Sc₃Ti₃Mn₆Ge₄Si₂ (space group #189), double counting: fixed, bands: r2scan, kelvin: 600 / r2SCAN+DMFT at 600 K with a fixed double counting, paramagnetic / energy gap from paramagnetic DMFT 0.0 eV / DMFT persistent local moment 1.78 Bohr magnetons / equal-time local moment from DMFT 2.56 Bohr magnetons
antifluorite diiridium phosphide / r2SCAN meta-GGA / volume per atom 14.2 Å³ per atom [measured: volume 14.19 Å³/atom (diffraction)]
Pt₂Se (space group #11) / r2SCAN+rVV10 / E_form -0.02 eV per atom
Bi₃InTe₆ (space group #10) / r2SCAN+rVV10 / net spin moment 0.00 μB per atom
Fe6InSn (space group P-6m2), (0001) surface / r2SCAN meta-GGA / surface energy per unit area 1.58 J m⁻²
Ti₈C₄N₃ (space group #12) / PBEsol+DMFT at 600 K with a fixed double counting, paramagnetic / energy gap from paramagnetic DMFT 0.0 eV / DMFT mass enhancement 1/Z 1.12 / linear specific-heat coefficient γ (DMFT, per f.u.) 13.2 mJ/(mol K²) / largest single-axis instantaneous local moment from dynamical mean-field theory 1.51 Bohr magnetons / maximum persistent local magnetic moment along one axis in the paramagnetic state (DMFT) 0.07 Bohr magnetons
Mn₃GaSiTe₆ (space group #159), double counting: fixed, bands: r2scan, kelvin: 600 / r2SCAN+DMFT at 600 K with a fixed double counting, paramagnetic / energy gap from paramagnetic DMFT 0.0 eV / maximum persistent local magnetic moment along one axis in the paramagnetic state (DMFT) 4.32 Bohr magnetons / largest single-axis instantaneous local moment from dynamical mean-field theory 4.38 Bohr magnetons
MgGaAlSnAs₄ (space group #82), light: sun, lifetime: 1, gap: HSE06, bands: semilocal / AMSET (on r2SCAN's bands) / electron mobility (μ_e) of the cell's absorber 2068.7 cm²/(V s) / hole mobility μ_p in the solar cell 155.4 cm²/(V s)
CaB₂TeO₆ (space group #145) / r2SCAN meta-GGA / density 4.00 g/cm^3 / ΔE vs. competing phases 14 meV per atom / cohesion energy 5.75 eV per atom
perovskite YGaO₃ (space group #62) / an optimally tuned hybrid (PBE-based) / tuned short-range exact-exchange mixing parameter 26.2 % / quadratic spread of the Wannier function used to tune the functional 1.16 Å²
Ba₂CrRuO₆ (space group #186) / r2SCAN meta-GGA / maximum local moment m_max 2.11 Bohr magnetons / volume magnetization μ_0M 0.00 T
Zn₂O (space group #36) / PET-MAD, harmonic, on a structure that the potential relaxed and DFT didn't / lowest Γ-point optical phonon frequency from a machine-learned potential (negative if imaginary) -10 cm⁻¹ / highest Γ-point phonon frequency without LO-TO splitting (machine-learning potential) 563 cm⁻¹ / minimum phonon frequency over cell-doubling q-points with a machine-learned interatomic potential (negative values denote imaginary frequencies) -43 cm⁻¹ / imaginary soft-mode frequency from an ML potential (most negative value, 0 if none) -43 cm⁻¹ / highest phonon wavenumber calculated with a machine-learning force field 579 cm⁻¹
NiAl₃Ge₃ (space group #129) / r2SCAN meta-GGA / density 4.96 g/cm^3 / ΔE vs. competing phases 209 meV per atom / cohesion energy 3.89 eV per atom / N(E_F) 0.20 per eV per atom
LaYMo₂N₆ (space group #11) / r2SCAN meta-GGA / density 5.40 g/cm^3 / ΔE vs. competing phases 10 meV per atom / cohesion energy 5.90 eV per atom
TbTiTaN₄ (space group #14) / r2SCAN meta-GGA / density 9.11 g/cm^3 / ΔE vs. competing phases 6 meV per atom
Be₄VO₅ (space group #156) / r2SCAN+U / density 3.68 g/cm^3 / ΔE vs. competing phases 133 meV per atom
CaY₂Te₄ (space group #12) / r2SCAN+rVV10 / incompressibility 32 GPa
WPt (space group #51) / r2SCAN meta-GGA / E_form -0.24 eV per atom
Sc₂MoO₅ (space group #1) / r2SCAN meta-GGA / net spin moment 0.25 μB per atom
yttrium orthoarsenate (space group #63) / r2SCAN meta-GGA / incompressibility 62 GPa [measured: YAsO4 (zircon, I41/amd): bulk modulus 142 GPa (powder, 300 K, high-pressure XRD)]
Na₂CuSb (space group #63) / HSEsol / theoretical minimum direct energy gap 1.20 eV / theoretical E_g (with SOC) 0.97 eV / density 3.98 g/cm^3 / ΔE vs. competing phases -12 meV per atom
LiTa₁₂O₁₂ (space group #25) / r2SCAN meta-GGA / density 13.07 g/cm^3 / ΔE vs. competing phases 222 meV per atom / cohesion energy 7.20 eV per atom / N(E_F) 0.36 per eV per atom
Li2FeSiO4 (space group P21/c) / PBEsol+DMFT at 600 K, paramagnetic / largest single-axis instantaneous local moment from dynamical mean-field theory 3.88 Bohr magnetons / maximum persistent local magnetic moment along one axis in the paramagnetic state (DMFT) 3.86 Bohr magnetons / E_g (DMFT, paramagnetic) 3.6 eV
PAt₃O₄ (space group #13) / r2SCAN+rVV10 / E_form -1.13 eV per atom